Computed values

barium lanthanum cobalt oxide (BaLaCoO4) (C2/m) by r2SCAN+U => volume 13.9 Å3/atom
manganese niobium chloride (MnNbCl6) (P312) by r2SCAN+U+rVV10 => volume 24.9 Å3/atom
perovskite rubidium manganese fluoride (Pm-3m) by PBE => volume 15.8 Å3/atom
copper nickel oxide (CuNiO2) (C2/m) by r2SCAN => volume 9.7 Å3/atom
MnNbN (P4/nmm) by r2SCAN => volume 11.7 Å3/atom
BaIn2SiS6 (Cc) by r2SCAN+rVV10 => volume 24.9 Å3/atom
copper magnesium nickel oxide (Cu2Mg3Ni2O8) (C2/m) by r2SCAN => volume 9.7 Å3/atom
manganese ferrite (C2/m) by r2SCAN+U => volume 11.1 Å3/atom [measured: MnFe2O4 (Fd-3m): volume = 10.96 Å³/atom (diffraction)]
RbVO3 (Pbcm) by r2SCAN => volume 17.2 Å3/atom [measured: volume = 17.18 Å³/atom (diffraction)]
calcium lanthanum iron hydride (CaLaFeH5) (Imm2) by r2SCAN => volume 11.5 Å3/atom
Ba(OH)2·H2O (Cm) by r2SCAN+rVV10 => volume 10.6 Å3/atom
MoTe2 (P63/mmc) by r2SCAN+rVV10 => volume 27.0 Å3/atom
thorium manganese copper germanide (ThMn2CuGe) (I4mm) by r2SCAN => volume 18.6 Å3/atom
iron iridium oxide (Fe2IrO6) (Pnn2) by r2SCAN+U => volume 10.9 Å3/atom
B2 LuMg by r2SCAN => volume 25.7 Å3/atom [measured: volume = 25.89 Å³/atom (diffraction)]
lithium arsenate (I-42m) by r2SCAN => volume 10.3 Å3/atom